Simulation summary

| formula | symmetry | theory | remark | enthalpy of formation [eV per atom] | measured |
|---|---|---|---|---|---|
| trigonal TiSi2C3 | P3m1, trigonal | LDA | doubtful: it includes the strain energy of another functional's geometry | 0.38 | - |
| HfCoC2 | P4/nmm | SOGGA | - | -0.42 | - |
| cubic LaSb (lanthanum antimonide) | F-43m, cubic | SCAN+rVV10 | - | -0.81 | LaSb (Fm-3m): formation enthalpy -261.1 kJ/mol (300 K, direct-reaction isoperibol calorimetry) |
| tetragonal Co4EuSb3 | P4/mmm, tetragonal | GGA-PBEsol | - | -0.17 | - |
| orthorhombic PbCs2Si | Cmcm, orthorhombic | LDA | doubtful: it includes the strain energy of another functional's geometry | 0.06 | - |
| Sc4AsS4 | C2/m | GGA-PBEsol | - | -1.90 | - |
| Zn3Sn2Se5 | I4/mmm | PET-OMat-S (machine-learned potential) | - | -0.36 | - |
| rhombohedral Sn4CuAu2 | R-3m, rhombohedral | BEEF-vdW | - | -0.06 | - |
| triclinic C26H26Br2N2O3 | P-1, triclinic | r²SCAN+D3(BJ) | - | -0.10 | - |
| CaIn2I4 | C2/m | GGA-PBEsol | - | -1.09 | - |
| tetragonal Ga6NiCa | P4/mmm, tetragonal | MACE-MPA-0 (machine-learned potential) | - | -0.37 | - |
| Co2PdNi4 | I4mm | MACE-MPA-0 (machine-learned potential) | - | 0.04 | - |